DFT results

Q: What does r2SCAN meta-GGA give for GaAgLa6(100) surface (I4/mmm, #139) (8.0 Å slab)?
A: The work function is 2.90 eV.

Q: What does r²SCAN+D3(BJ)-ATM give for cadmium sulfide(11-20) surface (R3m, #160) (4.1 Å slab)?
A: The specific surface energy is 0.48 J/m².

Task: estimate the HSE06 hybrid DFT result for In4Al3P4As3 (P1).
Answer: calculated largest E_g near the Fermi energy 1.796 eV and calculated energy gap between occupied and unoccupied states 1.796 eV

Q: What does HSE06 hybrid DFT give for InGaB2P4 (P1)?
A: The calculated VBM–CBM gap is 0.97 eV.

Task: estimate the OFR2 result for a substitutional Ga impurity at the Al site (GaAl) in Al2PtHf2 (P4/mbm, #127) (1 out of 16).
Answer: electronic DOS in a window of about ±0.4 eV centered on the Fermi energy 0.399 states/eV per atom

Q: What does PET-OMAD-S (machine-learned potential) give for SnInAgSe4 (Imma, #74)?
A: The G_VRH is 16.67 GPa, the Hill-averaged Young's modulus is 45.67 GPa, the maximum zone-centre phonon frequency ω_max of the modelled cell is 219.4 cm⁻¹, the ν_VRH is 0.370, the isotropic aggregate V_P is 3.632 km/s and the transverse sound velocity v_t of the polycrystalline aggregate is 1.652 km/s.

Task: estimate the DFT (PBEsol) result for a neutral O vacancy in Sr2Sb2O2S3 (C2/m) (27-atom cell, from the pure elements).
Answer: E_f 3.89 eV

Q: What does r2SCAN meta-GGA give for AlFeMnW(110) surface (F-43m, #216) (4.1 Å slab)?
A: The net magnetization is 1.00 μ_B/atom.

Q: What does r2SCAN meta-GGA give for ordered AgAlSe1.5S0.5 (C2, #5)?
A: The G_VRH is 18.16 GPa, the Hill-averaged Young's modulus is 49.22 GPa, the alloy formation enthalpy from the I-42d parent compounds AgAlS2 and AgAlSe2 is 2.858 meV/atom, the ν_VRH is 0.356, the isotropic aggregate V_P is 4.137 km/s and the transverse sound velocity v_t of the polycrystalline aggregate is 1.958 km/s.

Q: What does r2SCAN meta-GGA give for Al2Ga3ScP6 (C222, #21)?
A: The volume per atom is 21.3 Å^3/atom.

Task: estimate the WC result for S substituting for O in Zr3Al2O (P4132) (1 in 4).
Answer: electronic DOS in a window of about ±0.4 eV centered on the Fermi energy 0.508 states/eV per atom

Q: What does PBEsol+U give for Mg6CoNiO8 (P4/mmm)?
A: The largest local spin magnetic moment μ_spin is 2.681 μB.

Q: What does vdW-DF3-opt2 give for In2BaTe4(101) surface (P4/nbm, #125) (8.1 Å slab)?
A: The E_vac − E_VBM is 5.34 eV.

Task: estimate the r2SCAN meta-GGA result for CaV2O6 (C2/m).
Answer: lattice parameter a 10.12 angstrom, b 3.636 angstrom, unit-cell edge length c 7.131 angstrom and conventional-cell β 103.5 deg
As measured, it has a = 10.049, b = 3.671, c = 7.033 Å (powder XRD, on the paper's own axes).

Q: What does DFT (PBEsol) give for Al3MnY3Si2(10-10) surface (P-62m, #189) (11.8 Å slab) (remark: not the ground state)?
A: The specific surface energy is 1.55 J/m².

Q: What does DFT (PBEsol) give for HfTi2C (Cmmm)?
A: The electronic DOS in a window of about ±0.4 eV centered on the Fermi energy is 0.848 states/eV per atom.

Q: What does HSE06+D3(BJ) give for ordered Bi2S0.5Te2.5 (P1, #1)?
A: The calculated largest E_g near the Fermi energy is 0.637 eV and the calculated energy gap between occupied and unoccupied states is 0.637 eV.

Q: What does HSE06 hybrid DFT give for a substitutional Sc impurity at the Zr site (ScZr) in monoclinic zirconium molybdate (C2/c, #15) (1 out of 4) (remark: doubtful: it includes the strain energy of another functional's geometry)?
A: The substitution energy E_sub is 3.66 eV.

Q: What does r2SCAN meta-GGA give for NiPd3Ti4 (Cm)?
A: The calculated VBM–CBM gap is 0.00 eV.

Task: estimate the HISS result for Mo3W2Nb4 (P-3m1, #164).
Answer: calculated VBM–CBM gap 0.00 eV

Task: estimate the HSE06 hybrid DFT result for Zn2AgPt2(101) surface (P4/mbm, #127) (10.5 Å slab) (remark: doubtful: it includes the strain energy of another functional's geometry).
Answer: specific surface energy 1.51 J/m²

Task: estimate the DFT-LDA result for a neutral Al vacancy (site 1 of 2) in Al4ZrTiO10 (Amm2) (48-atom cell).
Answer: M_tot per cell 3 μB and largest local spin magnetic moment μ_spin 0.681 μB

Q: What does PBEsol+DMFT give for a substitutional Se impurity at the O site (SeO) in cubic FeBaO3 (Pm-3m, #221) (16.7% Se-doped)?
A: The largest paramagnetic-state d-shell local moment at long times is 4.001 μB and the largest unscreened (instantaneous) d-shell local moment is 4.116 μB.

Task: estimate the r2SCAN meta-GGA result for FeUSi(010) surface (Pnma, #62) (5.8 Å slab).
Answer: calculated VBM–CBM gap 0.00 eV

Q: What does optB86b-vdW give for the (110) surface of W8Cr (I4/mmm) (13.2 Å film)?
A: The work function is 5.06 eV.

Task: estimate the DFT (PBEsol) result for a neutral P interstitial in Ga4Al2PAs5 (P1) (24-atom cell, from the pure elements).
Answer: E_f 2.68 eV

Q: What does rMS-RPBEl give for AlCoRh2(110) surface (Fm-3m, #225) (4.2 Å slab)?
A: The work function is 4.64 eV.

Task: estimate the DFT (PBEsol) result for Au2Pd(11-20) surface (R-3m, #166) (8.5 Å slab).
Answer: specific surface energy 1.49 J/m²

Task: estimate the r²SCAN+D3(BJ) result for a neutral H interstitial in Hf3ZrSe6Te2 (P2/m) (24-atom cell).
Answer: maximum displacement of a host atom from its unrelaxed position 0.196 angstrom

Q: What does HSE12s give for AuLaO(101) surface (P4/nmm, #129) (10.6 Å slab)?
A: The calculated direct gap E_g,dir is 0.908 eV.

Task: estimate the DFT (PBEsol) result for a substitutional Ru impurity at the Fe site (RuFe) (next to 4 B, 5 Co and 6 Fe) in Co3Fe5B4 (Amm2, #38) (1 out of 15).
Answer: electronic DOS in a window of about ±0.4 eV centered on the Fermi energy 0.854 states/eV per atom, spin polarization around the Fermi energy -23.05 %, M_tot per cell 33.49 μB and largest local spin magnetic moment μ_spin 1.972 μB

Q: What does r²SCAN-L give for LaCuAuGe2 (I-4m2)?
A: The electronic DOS in a window of about ±0.4 eV centered on the Fermi energy is 0.279 states/eV per atom.